Calculated properties

With r2SCAN, we obtain for V2Ni3Ru (Cmmm) a largest spin moment within a sphere of 0.46 μB.
With r2SCAN+rVV10, we obtain for CmBr2 (P63/mmc) a largest spin moment within a sphere of 7.11 μB.
Calculations on TiPtGa (P63/mmc) with r2SCAN yield a largest spin moment within a sphere of 0.42 μB.
Calculations on CuMoO4 (P21/c) with r2SCAN+U yield a largest spin moment within a sphere of 0.73 μB, a mean spin splitting in the top 1 eV of filled states of 0.013 eV and a mean spin splitting in the bottom 1 eV of empty states of 0.002 eV.
With r2SCAN+U, we obtain for CoV3O8 (P1) a largest spin moment within a sphere of 2.48 μB. When CoV3O8 (alpha, orthorhombic Ibam) is measured, the ordered moment is 3.53 μB (for Co, 5 K, single crystal neutron diffraction).
Calculations on LaCoPdGe2 (I-4m2) with r2SCAN yield a largest spin moment within a sphere of 1.68 μB.
Calculations on Y2ScIn (P21/m) with r2SCAN yield a largest spin moment within a sphere of 0.24 μB.
Calculations on Ca7IrN6 (Ibam) with r2SCAN yield a largest spin moment within a sphere of 0.81 μB.
Calculations on Mn3B (Cmcm) with r2SCAN yield a largest spin moment within a sphere of 2.94 μB.
With r2SCAN, we obtain for Mn3Pd2Au (P4/mmm) a largest spin moment within a sphere of 4.15 μB.
Calculations on MnRh3Zn2 (Cmmm) with r2SCAN yield a largest spin moment within a sphere of 3.69 μB.
Calculations on MgMn4Pd15 (P4/mmm) with r2SCAN yield a largest spin moment within a sphere of 4.19 μB.
Calculations on GdCuOTe (P4/nmm) with r2SCAN yield a largest spin moment within a sphere of 6.85 μB.
With r2SCAN+U, we obtain for Ba2YCu3O6F (Pmmm) a largest spin moment within a sphere of 0.59 μB.
With r2SCAN+U, we obtain for BiCoPa2O8 (I-4) a largest spin moment within a sphere of 2.94 μB.
Calculations on V2Mn2Ga (Pm) with r2SCAN yield a largest spin moment within a sphere of 3.20 μB.